Computed values

According to SevenNet-0 (machine-learned potential), CrGaF5 (space group Immm) has a volume of 14 Å³ per atom. At the rigid-ion Morse (force field) level, Ba2TiSi2O8 (space group P4bm) shows a volume of 15 Å³ per atom. Experimentally, it has a volume of 16.17 Å³/atom (diffraction).